First-principles data

According to r²SCAN, Y₂ZnSe₄ spinel (remark: doubtful: it includes the strain energy of another functional's geometry) has an E_f of -1.78 eV atom⁻¹.
At the GFN1-xTB (tight binding) level, Ge3 Si1 (space group P6̄m2) (uniaxially strained by +2% along [11̄00]) shows a calculated VBM–CBM gap of 0.00 eV.
According to MACE-MPA-0 (machine-learned potential), Au1 Co1 Ge4 Ni2 (space group Pm) has an E_f of -0.16 eV atom⁻¹.
At the PET-OMAD-S (machine-learned potential) level, B5AlSb6 (space group P3m1) shows a cell volume per atom of 19.4 Å3/atom.
At the rev-vdW-DF2 level, Pb1 S3 Se1 W1 (space group P3m1) (under an applied pressure of 3 GPa) shows a cell volume per atom of 20.4 Å3/atom.
As measured, Fe1 O6 Pb2 Ta1 (alloy, R3m) has an ordered moment of 3.08 μB (for Fe, 10 K, neutron powder diffraction). At the rSCAN level, Fe1 O6 Pb2 Ta1 (space group Pmna) (remark: not the ground state) shows an electronic DOS in a window of about ±0.4 eV centered on the Fermi energy of 0.099 states/eV per atom, a spin polarization near the Fermi level of -50.14 % and a maximum local spin moment of 4.019 μ_B.
At the PET-OMat-S (machine-learned potential) level, Ag6InSi (space group P4/mmm) (+1.5% biaxial strain in the (001) plane) shows a cell volume per atom of 18.1 Å3/atom.
According to rev-vdW-DF2, ZnSnO2 (space group P4/nmm) (remark: doubtful) has a cell volume per atom of 15.1 Å3/atom.
Experimentally, NbC (Fm-3m) has a C44 of 150 GPa (rock salt, single crystal), a Poisson's ratio of 0.22 (experiment of Brown et al. 1966) and a Debye temperature of 761 K (calorimetric, per gram-atom of alloy, low-temperature heat capacity). According to PBEsol, rock-salt niobium monocarbide (space group Fm3̄m) has an elastic stiffness c44 of 179.6 GPa, a Poisson's ratio (Voigt–Reuss–Hill average) of 0.221, an aggregate compressional wave velocity V_P of 8.821 km s⁻¹, an isotropic aggregate V_S of 5.280 km s⁻¹ and an elastic Debye temperature θ_D of 782.1 K.
At the PBE level, B2 Co3 Ni1 (space group Fmm2) (uniaxially strained by +1.5% along [010]) shows a calculated VBM–CBM gap of 0.00 eV.
According to r²SCAN+SOC, palladium (under an applied pressure of 6 GPa) has an electronic DOS in a window of about ±0.2 eV centered on the Fermi energy of 1.955 states/eV per atom and a mean magnitude of the group velocity on the Fermi surface of 2.983 10⁵ m/s.
Experimentally, SrSnO3 (Pnma) at ambient pressure has a volume of 13.07 Å³/atom (diffraction). At the optB88-vdW level, SrSnO3 (space group Pm-3m) (at 20 GPa) shows a cell volume per atom of 12.4 Å3/atom.
At the PBEsol level, Au2 O3 Sc2 Se3 (space group C2) (uniaxially strained by -1% along [100]) shows a unit-cell edge length a of 11.96 Å, a b-axis length of 3.970 Å, a c of 8.954 Å, a density of 7.252 g cm⁻³, a mean distance to the closest neighbouring atom of 2.128 Å and a minimum first-shell distance around Sc of 1.942 Å.
According to LDA, Ge1 O6 Si2 (space group C222) has a calculated VBM–CBM gap of 4.50 eV.
At the r²SCAN+rVV10 level, SnMoSe4 (space group P3m1) shows a cell volume per atom of 23.6 Å3/atom.
According to PBEsol, Fe2NiPtB4 (space group Pm) (-1% biaxial strain in the (001) plane) has an electronic DOS in a window of about ±0.2 eV centered on the Fermi energy of 0.380 states/eV per atom, a spin polarization near the Fermi level of -37.10 %, a maximum local spin moment of 0.627 μ_B, an E_strain of 1.568 meV/atom and an average in-plane normal stress (+ tensile, − compressive) of -2.967 GPa.
According to optB88-vdW, Sn3SiGe4 (space group P3m1) (-1.2% biaxial strain in the (11-20) plane) has an E_strain of 2.716 meV/atom and an average in-plane normal stress (+ tensile, − compressive) of -1.331 GPa.
Experiment gives unstrained Sr2CuTeO6 (tetragonal double perovskite, I4/m) an ordered moment of 0.69 μB (powder, for Cu, 1.5 K, neutron diffraction). At the r²SCAN level, strontium copper tellurate (space group I4/m) (+0.8% equibiaxial strain in (001)) shows a maximum local spin moment of 0.681 μ_B, an E_strain of 0.997 meV/atom and an average in-plane normal stress (+ tensile, − compressive) of 1.686 GPa.
At the PBE+U level, Ba1 Ca1 Cr2 O6 (space group P4/mmm) (remark: not the ground state) shows an electronic DOS in a window of about ±0.2 eV centered on the Fermi energy of 0.659 states/eV per atom, a spin polarization near the Fermi level of 90.23 % and a maximum local spin moment of 2.363 μ_B.
According to PBEsol, In3 N4 Sc1 (space group P3m1) (+1.6% equibiaxial strain in (0001)) has a strain perpendicular to the (0001) plane of -1.719 %.
According to PBE, PdNiSi2 (space group Pmc21) (-1% biaxial strain in the (100) plane) has an electronic DOS in a window of about ±0.2 eV centered on the Fermi energy of 0.251 states/eV per atom, an E_strain of 1.665 meV/atom and an average in-plane normal stress (+ tensile, − compressive) of -2.006 GPa.
At the optB88-vdW level, Nb1 S8 Ta1 V2 (space group C2/m) shows an electronic DOS in a window of about ±0.4 eV centered on the Fermi energy of 0.747 states/eV per atom.
According to LDA, Mn1 Ni1 Pd1 Pt1 (space group Pmmm) has a net magnetic moment μ of 1.11 μ_B/atom.
At the EAM (force field) level, fct iron platinum (remark: without LO-TO splitting) shows a highest-frequency Γ mode without LO–TO splitting of 232 1/cm.